NaLiCO3 (P1): theory against experiment

Volume: calculated: DFT (r2SCAN) 10.66 Å³/atom | lab: 10.78 Å³/atom (295 K, diffraction)